alumotantite (AlTaO4) / MPB, on r2SCAN with the gap of HSE06 / least pitch of two waveguides at 633 nm 998 nm
ordered ZnSe0.8S0.2 (Imm2, no. 44) / HSE06 hybrid DFT / calculated least direct gap 2.57 eV; vs expt.: ZnSe0.8S0.2 (P63mc): band gap 2.84 eV (nanostructure, UV-vis absorption edge)
TaSbO4 (Pnna, no. 52) / r2SCAN meta-GGA / net moment 0.0 μB/atom
Cu2HgSnSe3S (Cm, no. 8) / HSE06 hybrid DFT / calculated least direct gap 0.43 eV
ordered CuGa0.5Al0.5S2 (I-4, no. 82) / the Bethe-Salpeter equation for an X-ray absorption spectrum (on r2SCAN's bands) / cross-section at the first peak of the S K edge by the Bethe-Salpeter equation 0.21 Mb
Li3SbO4 (I-43m, no. 217) / r2SCAN meta-GGA / bulk modulus 103 GPa
ordered AgInTe0.5S1.5 (C2, no. 5), wavelength: 940, thickness: 600, diameter: 5, bias: 1.2, gap: G0W0, bands: hse06 / G₀W₀@r2SCAN, with r2SCAN's spin-orbit correction / calculated band gap in the photodiode 1.33 eV
YSn2 (Cmmm, no. 65) / r2SCAN meta-GGA / energy of formation -0.5 eV/atom; vs expt.: YSn2 (Cmcm): formation enthalpy -195 kJ/mol (give or take 0.043, at room temperature, by calorimetry)